CoPd3 (P63/mmc), at 4 GPa | DFT (r2SCAN) | net magnetic moment μ: 0.79 μ_B/atom [expt.: CoPd3 (phase not stated) at ambient pressure: saturation moment per atom = 0.84 μB]
HFeSe2 (Pnnm), under biaxial strain of +4.5% in the (100) plane | DFT (LDA) | net magnetic moment μ: 0.21 μ_B/atom
Co2Cu3Al2 (R3m), +1% (0001) biaxial strain, out-of-plane dimension fixed | DFT-PBEsol | net magnetic moment μ: 0.37 μ_B/atom
Ta2Mo2Co11Ni (Amm2), -2.25% (001) biaxial strain, out-of-plane dimension fixed | DFT-PBEsol | net magnetic moment μ: 0.11 μ_B/atom
FeCl2 (R-3m), +1.5% (0001) biaxial strain, out-of-plane dimension fixed | DFT-PBEsol | net magnetic moment μ: 1.33 μ_B/atom [expt.: unstrained FeCl2 (R-3m): saturation moment per atom = 1.467 μB (single crystal, in a saturating field, 4.2 K, saturation magnetisation above the metamagnetic transition)]
Fe3SnGe (R3m), -2.25% (0001) biaxial strain, out-of-plane dimension fixed | DFT-PBE | net magnetic moment μ: 1.14 μ_B/atom
KCrSe2 (R3m) | DFT (LDA) | net magnetic moment μ: 0.75 μ_B/atom [expt.: KCrSe2 (R-3m): saturation moment per atom = 0.6825 μB (in a saturating field, 2 K, vibrating-sample magnetometry)]
KFeSSe (Cc), under biaxial strain of +1.2% in the (001) plane | DFT-PBE (remark: not the ground state) | net magnetic moment μ: 0.67 μ_B/atom
MnNbGe2 (P21) | DFT-PBEsol | net magnetic moment μ: 0.50 μ_B/atom
CeHgSn (P63mc) | DFT-PBEsol | net magnetic moment μ: 0.34 μ_B/atom
CdCl2-type CoCl2, ε_[11-20] = +0.8%, uniaxial | hybrid DFT (HSE06) | net magnetic moment μ: 1.00 μ_B/atom
CsYCr2O6 (P4/mmm) | hybrid DFT (HSE06) | net magnetic moment μ: 0.40 μ_B/atom